DFT (PBE) gives KSrHfBiO6 [F-43m] (-0.75% biaxial strain in the (111) plane) a cell volume per atom of 14.4 Å^3/atom.
DFT-LDA predicts that ErZnPb [F-43m] (under biaxial strain of +3% in the (001) plane) (remark: not the ground state) has a net spin moment of 0.74 μB/atom.
DFT-LDA predicts that Nb2Ti6Si7Ge [Pmmm] has a D(E) averaged from about 0.4 eV below to about 0.4 eV above E_F of 0.619 states/eV per atom.
GFN1-xTB (tight binding) predicts that Pb6HgZnSe8 [P2/m] (under biaxial strain of -2.4% in the (001) plane) (remark: doubtful: it relaxed to a cell whose proportions differ from the given one's by over 8%) has a cell volume per atom of 24.6 Å^3/atom.
PBE+D3 gives LiMg2 [P-3m1] a D(E) averaged from about 0.2 eV below to about 0.2 eV above E_F of 0.437 states/eV per atom.
MACE-MPA-0 (machine-learned potential) gives WTeMoO9 [Amm2] a cell volume per atom of 14.2 Å^3/atom.
revPBE+SOC gives Pt3IrSi4 [Pm] (+3% biaxial strain in the (001) plane) a D(E) averaged from about 0.2 eV below to about 0.2 eV above E_F of 0.260 states/eV per atom.
PBE+D3(BJ) predicts that VPtTe4 [C2/m] (uniaxial strain ε = -0.75% along [001]) has a net spin moment of 0.25 μB/atom.
revPBE predicts that Ni3AgCu2In2 [Pmm2] has a formation energy of 0.05 eV atom⁻¹.
DFT (PBE) gives HfWVC2 [R3m] a D(E) averaged from about 0.2 eV below to about 0.2 eV above E_F of 0.315 states/eV per atom.
PET-OMat-S (machine-learned potential) predicts that TiAlC2 [P4/mmm] has a formation energy of -0.11 eV atom⁻¹.
DFT (PBEsol) predicts that Nb2Cr2CN [P4mm] (under biaxial strain of -2.25% in the (001) plane) has a cell volume per atom of 10.7 Å^3/atom.
MACE-MPA-0 (machine-learned potential) predicts that HfMoN2 [P-6m2] (uniaxial strain ε = -1% along [1-100]) has a total energy per atom referenced to zero strain of 1.155 meV per atom and a longitudinal stress in uniaxial tension (+) or compression (−) of -3.413 GPa.
In experiments on unstrained Si (Fd-3m), the highest zone-centre phonon is 520 cm⁻¹ (Raman scattering). DFT (PBE) gives R8 Si [R-3] (+1% biaxial strain in the (0001) plane) (remark: without LO-TO splitting) a top zone-centre optical mode of 457 cm^-1.
rev-vdW-DF2 predicts that GeBiSb3Te7 [P3m1] has a cell volume per atom of 32.0 Å^3/atom.
In the lab, PtSe2 (P-3m1) shows a volume of 20.18 Å³/atom (diffraction). optB88-vdW predicts that CdI2-type PtSe2 has a cell volume per atom of 21.3 Å^3/atom.